Calculated properties

δ-NaAsSe2
functional: BEEF-vdW
calculated least direct gap: 1.23 eV
lab value: NaAsSe2 (gamma, monoclinic Pc): band gap = 1.87 eV (powder, 300 K, diffuse reflectance)

avicennite (Tl2O3)
functional: PBE0
calculated least direct gap: 0.91 eV
lab value: band gap = 1.4 eV

Na2Ti3O7 (space group P21/m)
functional: r2SCANh
calculated least direct gap: 4.54 eV
lab value: optical gap = 3.7 eV (pristine, undoped, UV-vis diffuse reflectance)

monoclinic Eu2W3O12 (space group C2/c)
functional: HSE06+D3
remark: D3 may have made this false
calculated least direct gap: 3.48 eV

Ba2YGaTe5 (space group Cmc21), on the r2SCAN+rVV10 structure
functional: G₀W₀@r2SCAN
calculated least direct gap: 1.48 eV
lab value: band gap = 1.08 eV (powder, diffuse reflectance)

monoclinic SnGeS3 (space group P21/c)
functional: r2SCAN0
calculated least direct gap: 3.41 eV
lab value: band gap = 2.23 eV

chalcopyrite AgFeSe2, r2SCAN-optimized structure
functional: CAM-B3LYP
calculated least direct gap: 4.40 eV

tetragonal Na3WO4Cl (space group P4/nmm), r2SCAN-optimized structure
functional: G₀W₀@r2SCAN, plus r2SCAN's shift by spin-orbit coupling
calculated least direct gap: 7.72 eV

c-In2O3
functional: r2SCAN meta-GGA
calculated least direct gap: 1.66 eV
lab value: band gap = 2.7 eV (cubic bixbyite, single crystal, photoemission)

calcite-type FeBO3 (space group R-3c), at the r2SCAN+U geometry
functional: r2SCAN0
calculated least direct gap: 5.14 eV

half-Heusler HfCoSb
functional: BEEF-vdW
calculated least direct gap: 1.84 eV

mixed-valence perovskite CsAuBr3, lattice parameters and atomic positions from r2SCAN+rVV10
functional: HSE06 with spin-orbit coupling
calculated least direct gap: 0.78 eV
lab value: band gap = 1.6 eV